Computed values

HSEsol run on hexagonal TaSi2 finished: calculated VBM–CBM gap = 0.0 eV; vs measured: band gap = 0 eV (a metal, no gap)
r2SCAN-L run on hexagonal Li3PdGa2Al3 (P-62m) finished: ΔEf = -0.4 eV per atom
rev-vdW-DF2 run on monoclinic TeAsI (Pm), Pm order with 67% unlike pairs finished: V/N = 32 Å3/atom
WC run on hexagonal CdSe (P63/mmc) finished: density of states N(E) averaged over approximately EF ± 0.2 eV = 0.060 states/eV per atom
rev-vdW-DF2 run on NS2 (P42nm), at 8 GPa finished: V/N = 15 Å3/atom
r2SCAN+D3(BJ) run on monoclinic C7H4I2Se (P21/m), on the lattice of C7H4Br2Se (remark: doubtful) finished: electron effective mass = 1.53 m₀
MACE-MPA-0+D3(BJ) (machine-learned potential) run on orthorhombic Sr2V2O7 (Cmcm) finished: frequency of the lowest Γ-point optical mode (negative values denote imaginary frequencies) = -262.2 cm-1
PBEsol run on monoclinic Cu2ZnY2S5 (Cm) finished: average distance from the Y site to its 4 nearest neighbors = 2.622 Å